DFT results

| Compound | Space group | System | Method | Remark | Result | expt. |
|---|---|---|---|---|---|---|
| ZrNb3CN3 | Amm2 | - | TM | - | formation energy from the elements -1.19 eV/atom | - |
| cubic BaWF6 | Fm-3m | -2% uniaxial strain along [001] | vdW-DF3-opt1 | doubtful: the average over energy may be far from the value at the Fermi level itself, and can even change the other way | density of states within about 0.2 eV of the Fermi energy 1.921 states/eV per atom | - |
| TiZn2Ge | P4/mmm | - | PBEsol | - | volume per atom 14.4 Å3/atom | - |
| InScAl6N8 | P3m1 | - | PBEsol | - | harmonic average of the effective mass of holes over crystal directions 0.832 m_e; G_H 80.00 GPa; polycrystalline Young's modulus (Hill) 209.1 GPa; elastic modulus C11 313.2 GPa; elastic modulus C12 120.5 GPa | - |
| rhombohedral ZnGeN2 | R-3m | - | PBEsol | doubtful | one-third of the trace of the high-frequency dielectric tensor 8.655; directionally averaged long-wavelength refractive index 2.942 | ZnGeN2 (alloy, P63mc): refractive index 2.35 (film, at 632.8 nm, rutile prism coupling) |
| cubic RaHfO3 | Pm-3m | - | LDA | - | lowest zone-centre optic mode frequency (negative when imaginary) 114.9 cm⁻¹; one-third of the trace of the high-frequency dielectric tensor 4.808; directionally averaged long-wavelength refractive index 2.193; birefringence Δn (n_e − n_o) 0.000 | - |
| orthorhombic Pd2Au | Immm | - | EAM (force field) | - | total-energy difference E − E_I4/mmm -4.20 meV atom⁻¹ | - |
| LiSrP | Cmcm | - | PBEsol | - | G_H 39.22 GPa; polycrystalline Young's modulus (Hill) 92.42 GPa; maximum phonon frequency at Γ (simulation cell) 419.9 cm⁻¹; Poisson's ratio (Hill) 0.178; v_L (polycrystal) 5.575 km s⁻¹; aggregate shear-wave velocity V_S 3.489 km s⁻¹ | - |
| tetragonal ZrGaAl2 | I4/mmm | - | PET-OMat-S (machine-learned potential) | - | formation energy from the elements -0.49 eV/atom | - |
| trigonal Ta2W3Ru4 | P-3m1 | on the lattice of Ta2W3Mo4 | PBEsol | doubtful | density of states within about 0.2 eV of the Fermi energy 1.194 states/eV per atom | - |
| NiAl | Pmmn | - | PBEsol | - | density of states within about 0.4 eV of the Fermi energy 0.447 states/eV per atom; G_H 70.08 GPa; polycrystalline Young's modulus (Hill) 184.3 GPa; energy relative to the CsCl-type phase 69.55 meV atom⁻¹; Poisson's ratio (Hill) 0.315; v_L (polycrystal) 6.585 km s⁻¹ | NiAl (B2, Pm-3m): shear modulus 71.5 GPa (298 K), Young's modulus 206 GPa; NiAl (Pm-3m): Poisson's ratio 0.318 (ultrasonic pulse-echo) |
| tetragonal Ru2GeAl | P4/mmm | - | r2SCAN | - | density of states within about 0.2 eV of the Fermi energy 0.473 states/eV per atom; average electron speed at the Fermi level 5.051 10⁵ m/s; Drude ħω_p (rms average over x, y and z) 6.664 eV; Drude plasma frequency for light polarized in the basal plane 6.795 eV; ω_p ∥ c 6.396 eV; ⟨ρλ⟩ (orientational average) 9.218 10⁻¹⁶ Ω m² | - |
| monoclinic SnGeSi2O8 | C2/m | - | B1WC | - | computed bandgap energy 4.39 eV | - |
| orthorhombic LaCu | Cmcm | - | BEEF-vdW | - | volume per atom 25.8 Å3/atom | - |
| hexagonal ScCuSn | P63mc | on the lattice of ScPtSn | PBEsol | - | out-of-plane (c-axis) ρλ product 87.82 10⁻¹⁶ Ω m² | - |
| NiGe | Pmmn | on the lattice of NiSi | HSE06 | - | lowest zone-centre optic mode frequency (negative when imaginary) 147.5 cm⁻¹ | - |